We ran GGA-PBE on Zn3P2 (Ia-3) and found that its volume per atom is 18.8 Å³/atom. Experimentally, Zn3P2 (P42/nmc) has a volume of 18.59 Å³/atom (diffraction).
We ran Stillinger-Weber (force field) on Hg4CdTe5 (Imm2) and found that its volume per atom is 33.8 Å³/atom.
We ran vdW-DF on ZrHfO4 (Pc) (-2.4% (001) biaxial strain) and found that its volume per atom is 11.4 Å³/atom.
We ran MACE-MPA-0 (machine-learned potential) on beta-Ag2Te (-4.5% (010) biaxial strain) and found that its volume per atom is 22.7 Å³/atom. In experiments on unstrained Ag2Te (P21/c), the volume is 22.56 Å³/atom (297 K, diffraction).
When Co2Rh (P-6m2) is calculated with MACE-MPA-0 (machine-learned potential), the volume per atom is 12.3 Å³/atom.
When Nb2O5 (P2/m) (uniaxial [010] strain of -3%) is calculated with GGA-PBEsol, the volume per atom is 13.4 Å³/atom. Measurements on unstrained Nb2O5 (C2/c) find a volume of 11.91 Å³/atom (diffraction).
When InPS2Te2 (C2) (-1% biaxial strain in the (001) plane) is calculated with PBE+D3(BJ), the volume per atom is 29.0 Å³/atom.
When AlAg2Li (Fm-3m) is calculated with GGA-PBE, the volume per atom is 15.9 Å³/atom. In experiments on it, the volume is 15.74 Å³/atom (diffraction).
We ran GGA-PBE on WNa2Se4 (P-62m) and found that its volume per atom is 23.9 Å³/atom.
We ran PET-MAD-S 1.6 (machine-learned potential) on Hf4CN2 (I4/mmm) and found that its volume per atom is 13.5 Å³/atom.
When LiHgC12 (P6/mmm) is calculated with GFN1-xTB (tight binding), the volume per atom is 12.4 Å³/atom.
When WN (P63/mmc) is calculated with GGA-PBEsol, the volume per atom is 9.9 Å³/atom. When WN (P-6m2) is measured, the volume is 10.23 Å³/atom (diffraction).